Simulation summary

| crystal | symmetry | system | experiment | theory | mean atomic volume [Å3/atom] |
|---|---|---|---|---|---|
| HfMnSn₂ | Pbam, #55 | NSP calculation | - | DFT (r2SCAN) | 18.7 |
| LuOsPd | P1 | - | - | DFT (r2SCAN) | 17.7 |
| calcium nickel nitride | P4/mmm, #123 | - | CaNiN (P42/mmc): volume 14.98 Å³/atom (diffraction) | DFT (r2SCAN) | 14.8 |
| PbMgCd₄O₂(OH)₆F₄ | Pm, #6 | - | - | r²SCAN+rVV10 | 10.7 |
| Co₄Sn₅ | C2/m, #12 | - | - | DFT (r2SCAN) | 24.6 |
| SrTa₂H₇ | Fd-3m, #227 | - | - | DFT (r2SCAN) | 9.2 |
| LiYVO₄ | Cmcm, #63 | - | - | DFT (r2SCAN) | 12.6 |
| Ti₂O₃(SO₄) | C2/m, #12 | - | - | r²SCAN+rVV10 | 11.9 |